{"compound": "PbHgSSe", "space_group": "Pmm2", "system": "at 1.5 GPa", "method": "PBE+D3", "remark": "doubtful", "near-Fermi-level density of states (DOS, window half-width ≈ 0.2 eV) [states/eV per atom]": 0.220, "average v_F [10⁵ m/s]": 7.063}
{"compound": "hexagonal InSn", "space_group": "P63/mmc", "system": "+0.5% biaxial strain in the (11-20) plane", "method": "PBE+D3(BJ)", "remark": "doubtful", "near-Fermi-level density of states (DOS, window half-width ≈ 0.2 eV) [states/eV per atom]": 0.556, "average v_F [10⁵ m/s]": 10.77}
{"compound": "cubic ZrCd2", "space_group": "Fd-3m", "method": "LDA (VWN)", "near-Fermi-level density of states (DOS, window half-width ≈ 0.2 eV) [states/eV per atom]": 1.391}
{"compound": "CuPt-ordered In2SbAs", "space_group": "R3m", "method": "DFT (PBE)", "remark": "doubtful", "near-Fermi-level density of states (DOS, window half-width ≈ 0.2 eV) [states/eV per atom]": 0.030}
{"compound": "hexagonal AlV", "space_group": "P-6m2", "method": "DFT (PBE)", "near-Fermi-level density of states (DOS, window half-width ≈ 0.2 eV) [states/eV per atom]": 0.690}
{"compound": "tetragonal Ca2HfMnBi4", "space_group": "P-4m2", "method": "DFT (PBEsol)", "near-Fermi-level density of states (DOS, window half-width ≈ 0.2 eV) [states/eV per atom]": 0.512, "spin polarisation of the electronic states near the Fermi level [%]": -57.34, "maximum local spin moment [μ_B]": 3.385}
{"compound": "L12 Pt3In", "space_group": "Pm-3m", "method": "DFT (PBE)", "near-Fermi-level density of states (DOS, window half-width ≈ 0.2 eV) [states/eV per atom]": 0.754, "average v_F [10⁵ m/s]": 3.971}
{"compound": "rhombohedral AgAuAl", "space_group": "R3m", "method": "r2SCAN meta-GGA", "near-Fermi-level density of states (DOS, window half-width ≈ 0.2 eV) [states/eV per atom]": 0.274, "average v_F [10⁵ m/s]": 10.38}
{"compound": "rhombohedral Cr2AlNbSe6", "space_group": "R3", "method": "DFT (PBEsol)", "near-Fermi-level density of states (DOS, window half-width ≈ 0.2 eV) [states/eV per atom]": 0.319, "spin polarisation of the electronic states near the Fermi level [%]": -52.20, "maximum local spin moment [μ_B]": 2.663}
{"compound": "cubic Ga4Sb3P", "space_group": "P-43m", "method": "DFT (PBE)", "remark": "doubtful", "near-Fermi-level density of states (DOS, window half-width ≈ 0.2 eV) [states/eV per atom]": 0.023}
{"compound": "fluorite-type yttrium dihydride", "method": "MS2", "near-Fermi-level density of states (DOS, window half-width ≈ 0.2 eV) [states/eV per atom]": 0.219, "average v_F [10⁵ m/s]": 6.606}
{"compound": "monoclinic Ru2CuAl6", "space_group": "C2/m", "method": "DFT (PBE)", "near-Fermi-level density of states (DOS, window half-width ≈ 0.2 eV) [states/eV per atom]": 0.222}
{"compound": "hexagonal titanium monoxide (TiO)", "space_group": "P63/mmc", "method": "r2SCAN meta-GGA", "remark": "doubtful", "near-Fermi-level density of states (DOS, window half-width ≈ 0.2 eV) [states/eV per atom]": 0.117}
{"compound": "hexagonal WMoN2Br2", "space_group": "P-6m2", "system": "at 5 GPa", "method": "DFT (PBE)", "near-Fermi-level density of states (DOS, window half-width ≈ 0.2 eV) [states/eV per atom]": 0.643}
{"compound": "PtPb4", "space_group": "Ccce", "system": "on the lattice of PtSn4", "method": "rVV10", "near-Fermi-level density of states (DOS, window half-width ≈ 0.2 eV) [states/eV per atom]": 0.375}
{"compound": "tetragonal Sb2RuCoO6", "space_group": "P4mm", "system": "at 4 GPa", "method": "LDA+U", "near-Fermi-level density of states (DOS, window half-width ≈ 0.2 eV) [states/eV per atom]": 0.374}
{"compound": "monoclinic HfZrSi2", "space_group": "P21/m", "system": "+1% biaxial strain in the (001) plane, other dimensions held", "method": "DFT-LDA", "near-Fermi-level density of states (DOS, window half-width ≈ 0.2 eV) [states/eV per atom]": 0.249}
{"compound": "B2 AuZn", "space_group": "Pm-3m", "method": "DFT (PBEsol)", "near-Fermi-level density of states (DOS, window half-width ≈ 0.2 eV) [states/eV per atom]": 0.231, "average v_F [10⁵ m/s]": 14.83, "melting point [K]": 832.2, "measured": "melting point = 744 °C"}
{"compound": "Ti2Pd", "space_group": "I4/mmm", "system": "on the lattice of Hf2Pd", "method": "DFT (PBE)", "near-Fermi-level density of states (DOS, window half-width ≈ 0.2 eV) [states/eV per atom]": 0.930, "average v_F [10⁵ m/s]": 2.986, "direction-averaged ω_p [eV]": 3.743, "basal-plane Drude plasma energy ħω_p [eV]": 3.843, "free-carrier plasma energy in the c direction [eV]": 3.533, "ρ × λ (directional average) [10⁻¹⁶ Ω m²]": 12.64}
{"compound": "9R lithium", "method": "BLYP", "near-Fermi-level density of states (DOS, window half-width ≈ 0.2 eV) [states/eV per atom]": 0.491, "average v_F [10⁵ m/s]": 7.666, "direction-averaged ω_p [eV]": 6.566, "basal-plane Drude plasma energy ħω_p [eV]": 6.552, "free-carrier plasma energy in the c direction [eV]": 6.595, "ρ × λ (directional average) [10⁻¹⁶ Ω m²]": 9.437, "measured": "Li (Im-3m): plasma energy = 6.4 eV (Drude fit to optical data)"}
{"compound": "monoclinic WMoSi4", "space_group": "C2/m", "method": "DFT (PBE)", "near-Fermi-level density of states (DOS, window half-width ≈ 0.2 eV) [states/eV per atom]": 0.090}
{"compound": "rhombohedral Hf5O4N", "space_group": "R-3m", "method": "DFT (PBEsol)", "near-Fermi-level density of states (DOS, window half-width ≈ 0.2 eV) [states/eV per atom]": 0.398}
{"compound": "trigonal In2NP", "space_group": "P3m1", "method": "SCAN", "near-Fermi-level density of states (DOS, window half-width ≈ 0.2 eV) [states/eV per atom]": 0.103}
{"compound": "orthorhombic ZrMoCSn", "space_group": "Pmm2", "method": "DFT (PBE)", "near-Fermi-level density of states (DOS, window half-width ≈ 0.2 eV) [states/eV per atom]": 0.949, "average v_F [10⁵ m/s]": 2.833}